Mn4Co8Zn3In (Pm-3m) | DFT (PBEsol) | volume per atom 11.4 Å³ per atom
PNO (P3₂), C_{N} center, 11.1% C doping | GW (G0W0@r2SCAN) | computed widest band gap in the vicinity of the Fermi level 3.813 eV | computed energy of the lowest unoccupied state relative to the highest occupied state 3.024 eV
Sr₂PdAl (R3m), Vac_{Pd} (q = 0) center, 28 atoms/cell | r2SCAN+rVV10 | density of states within about 0.4 eV of the Fermi energy 0.832 states/eV per atom
Sr₂Pd₃ZnSi₄ (C222), Cu_{Pd} center (4-fold site), substitution level 1/9 | HSE06 hybrid DFT | energy of substitution 1.21 eV
MnNi₂ (I4₁/amd) | MEAM (force field) (remark: without LO-TO splitting) | highest optical phonon frequency at Γ 302 cm⁻¹
Hf₂VS₂Se₄ (Cm) | r2SCAN+D3(BJ) | volume per atom 22.6 Å³ per atom
Zr₂TaSe₆ (P1̄) | HSE06+D3(BJ) | density of states within about 0.4 eV of the Fermi energy 0.271 states/eV per atom
Hf3ZrIn3 (P63/m), (0001) surface, 12.5 Å film | HSE06 hybrid DFT | computed band-gap energy 0.00 eV
AuCu₄Si (C2/m) | r2SCAN meta-GGA | lattice constant a 6.234 Å | cell parameter along the b axis 15.84 Å | unit-cell edge length c 4.363 Å
Cd₂SeTe (Pmm2), Vac_{Cd} (q = 0) center (site 5 of 6), 24 atoms/cell | DFT (PBEsol) | computed energy of the lowest unoccupied state relative to the highest occupied state 0.000 eV
TiBrClI (P21/m) | PBEsol+DMFT | maximum long-time d-shell magnetic moment in the paramagnetic phase 0.558 μ_B | maximum short-time (τ = 0) d-shell moment 1.454 μ_B | QP mass enhancement 1.573
In₂Ga₁₃Al₉N₁₅P₉ (Cm), middle impurity pair | r2SCAN meta-GGA (remark: doubtful: the cells may differ in a second way, such as a distortion that only some of them made, so their differences needn't come from the stated change) | energy of the pair relative to the two isolated defects -1.582 eV
Ti₃ZnAl₂ (P4/mmm), Pb_{Al} center, substitution level 1/18 | r2SCAN meta-GGA | energy of substitution 1.16 eV
Y₅PdTe₄ (I4/m) | r2SCAN+SOC | density of states within about 0.2 eV of the Fermi energy 0.728 states/eV per atom
MgGaAs (C2) | DFT-LDA | computed band-gap energy 0.00 eV
MgHOF (Pnma), P_{O} center, substitution level 1/8 | r2SCAN meta-GGA | computed energy of the lowest unoccupied state relative to the highest occupied state 1.036 eV
YSc₄In₃N₈ (C2/m), C_{N} center (next to 2 In, 2 Sc and 2 Y), substitution level 1/16 | HSE06 hybrid DFT (remark: doubtful: the run may have ended in a false, metastable or unconverged electronic or spin state) | energy of substitution 3.99 eV
Ag₃AuSe₂(101̄0) slab (R32), 4.2 Å thick film | r2SCAN meta-GGA | EA 3.79 eV
RhPd8 (I4/mmm), (110) surface, 11.6 Å film | HSEsol (remark: doubtful: it includes the strain energy of another functional's geometry) | surface energy per unit area 1.71 J/m2
BaAu₂InBi(100) slab (I4̄m2), 4.7 Å thick film | r2SCAN+D3(BJ)-ATM+SOC | work function φ 3.41 eV
Sc3O (P6322), neutral N interstitial, 24-atom cell, O-rich | DFT-LDA (remark: doubtful: it includes the strain energy of another functional's geometry) | E_form -4.04 eV
CsRhSe₂(112̄0) slab (P3̄m1), 7.7 Å thick film | r2SCAN meta-GGA | E_vac − E_VBM 3.14 eV
NiAuSnSb (P3m1), As_{Sn} center, substitution level 1/9 | r2SCAN meta-GGA | density of states within about 0.4 eV of the Fermi energy 0.421 states/eV per atom
Fe₃Sn(101̄0) slab (P6₃/mmc), 4.6 Å thick film | HSE06 hybrid DFT | computed band-gap energy 0.00 eV
SbTe (P3̄m1), Li_{Sb} center (site 2 of 3), substitution level 1/24 | vdW-DF-cx (remark: doubtful: it includes the strain energy of another functional's geometry) | energy of substitution -1.33 eV
YAgZrS₄ (Imma) | r2SCAN meta-GGA | volume per atom 23.6 Å³ per atom
V₂CrGaO₆ (R3), neutral vanadium self-interstitial, 40 atoms/cell | HISS (remark: doubtful) | computed widest band gap in the vicinity of the Fermi level 1.431 eV
TiVAl₂ (P4/mmm) | SevenNet-l3i5 (machine-learned potential) | formation enthalpy -0.33 eV per atom
chalcopyrite AgAlTe₂, Li_{Al} center, substitution level 1/8 | r2SCAN meta-GGA | energy of substitution 0.89 eV
Ta₄Se₉S₃ (Pm) | DFT-LDA (remark: doubtful: it includes the strain energy of another functional's geometry) | formation enthalpy -0.78 eV per atom
BaPtAuAs₂ (P4/nmm) | DFT (PBEsol) | density of states within about 0.4 eV of the Fermi energy 0.310 states/eV per atom
chalcopyrite CuBS₂, Re_{Cu} center, substitution level 1/8 | DFT (PBEsol) (remark: doubtful: the moment doesn't fit the electron count, so bands are partly filled on this k-mesh) | computed widest band gap in the vicinity of the Fermi level 0.314 eV | computed energy of the lowest unoccupied state relative to the highest occupied state 0.000 eV [measured: undoped CuBS2 (I-42d): band gap 3.61 eV (powder, UV-Vis diffuse reflectance)]